DFT results

Q: What does DFT-r2SCAN give for CsLu(SeO4)2 (P-3)?
A: The field gradient Vzz (Cs) is 6.41 ×10²¹ V/m², the field gradient's asymmetry (Cs) is 0.00, the quadrupole coupling size (Cs) is 0.532 MHz, the highest NQR line (Cs) is 0.114 MHz, the field gradient Vzz (Lu) is -4.28 ×10²¹ V/m² and the field gradient's asymmetry (Lu) is 0.00.

Task: estimate the r2SCAN+rVV10 result for C10H12CoN6O6 (C2/c).
Answer: electron effective mass 14.00 m_e

Task: estimate the DFT-r2SCAN result for GaCu3Zr2 (Fmmm).
Answer: resistivity times mean free path along worst axis 22.3 ×10⁻¹⁶ Ω m²

Q: What does r2SCAN+U give for Mg2NiSe2O6Cl2 (C2/m)?
A: The computed band gap is 3.20 eV.

Q: What does DFT-r2SCAN give for ZrTi5Ru4 (P4/mmm)?
A: The nearest neighbours (Ti–Ru) is 2.64 Å and the nearest neighbours (Zr–Ti) is 2.99 Å.

Q: What does r2SCAN+SOC give for Rh2O3(III)-type In2O3?
A: The valence spin splitting is 0.00 meV, the valence spin splitting coefficient α is 0.00 eV Å, the conduction spin splitting is 0.00 meV and the conduction spin splitting coefficient α is 0.00 eV Å.

Task: estimate the DFT-r2SCAN result for MnV3 (Cmcm).
Answer: field gradient Vzz (Mn) 1.98 ×10²¹ V/m², field gradient's asymmetry (Mn) 0.73, quadrupole coupling size (Mn) 15.8 MHz and highest NQR line (Mn) 4.38 MHz

Q: What does DFT-r2SCAN give for KV2O13I3 (Ima2)?
A: The electrons per atom (filled shells, K 3p) is 6.0, the band centre from the valence band top (filled shells, K 3p) is -11.27 eV, the electrons per atom (filled shells, V 3d) is 2.9, the band centre from the valence band top (filled shells, V 3d) is -3.50 eV, the electrons per atom (filled shells, I 5p) is 2.2 and the band centre from the valence band top (filled shells, I 5p) is -5.09 eV.

Q: What does DFT-r2SCAN give for Ga2Pd3 (I4/mmm)?
A: The interband ε2 (0.5 eV) is 34, the interband ε2 (0.75 eV) is 15, the interband ε2 (1 eV) is 14, the interband ε2 (1.25 eV) is 11, the interband ε2 (1.5 eV) is 8.7 and the interband ε2 (2 eV) is 6.5.

Q: What does r2SCAN+rVV10 give for C8H8N4S (P-1)?
A: The volume is 9.5 Å³/atom.
As measured, C8H8N4S (P-1) has a volume of 10.16 Å³/atom (diffraction).

Task: estimate the r2SCAN+rVV10 result for C16H12ClNOS (P-1).
Answer: electron mass (along [101]) 3.3 m_e, electron mass (at 14° from [1−1−1]) 22 m_e and electron mass (at 16° from b) 39 m_e

Q: What does DFT-r2SCAN give for Sn2InMg5 (Immm) (remark: elastically unstable)?
A: The density is 4.14 g/cm³.